Compound & Symmetry & Case & Method & Remark & Result & experiment \\
\hline
KCuS$_{2}$ & Cmcm & - & HSE06 & - & calculated E$_{gap}$ 1.49 eV & - \\
Sr$_{3}$PbSe$_{4}$ & Pm$\bar{3}$m & - & r²SCAN+rVV10 & - & m$_{e}$* 0.20 m_0 & - \\
cubic perovskite rubidium niobate & - & - & HSE06 & without LO-TO splitting & highest phonon wavenumber at q = 0 (without LO–TO splitting) 459 1/cm & - \\
manganese(III) chloride (MnCl$_{3}$) & R$\bar{3}$c & - & HSE06 & - & calculated E$_{gap}$ 0.35 eV & - \\
CaZnSn$_{2}$O$_{6}$ & R3 & - & r2SCAN & - & heat of formation -2.09 eV per atom & - \\
Hg$_{2}$SnCl$_{6}$ & R3m & - & r2SCAN & - & magnetic moment 0.00 Bohr magnetons per atom & - \\
Na$_{3}$CaNiGe & P4/nmm & - & r2SCAN & - & magnetic moment 0.00 Bohr magnetons per atom & - \\
Li2MgAu3 & P-3m1 & - & r2SCAN & - & mean atomic volume 15.8 Å3/atom & - \\
rock-salt terbium monoselenide & - & - & PBEsol, at 300 K with vibrations & - & vibrationally corrected PBEsol equilibrium volume at 300 K 23.44 Å3/atom & volume = 23.65 Å³/atom (diffraction) \\
K$_{2}$IrTlH$_{6}$ & Fm$\bar{3}$m & - & G0W0 with spin-orbit coupling & - & calculated E$_{gap}$ 2.71 eV & - \\
NbSeCl & P63mc & temperature: 300 & r²SCAN+D4 & - & κ$_{lat}$ along the highest-conductivity axis (T = 300 K, r2SCAN+rVV10) 42.0 W/(m·K); ratio of the largest to the smallest principal lattice thermal conductivity at 300 K in r2SCAN with van der Waals interactions 24.9; r2SCAN-BTE orientationally averaged lattice thermal conductivity at 300 K in the isotopically pure limit 30.15 W/(m·K); average frequency-normalised phonon broadening at 300 K from r2SCAN including dispersion interactions 0.3 %; four-phonon scattering fraction for heat-carrying modes at 300 K from the Boltzmann transport equation with r2SCAN 3 %; phonon MFP at 50% of cumulative κ$_{L}$ at 300 K from the Boltzmann transport equation with r2SCAN 96.5 nm & - \\
YPS & Pnma & - & r2SCAN & - & mean atomic volume 20.0 Å3/atom & - \\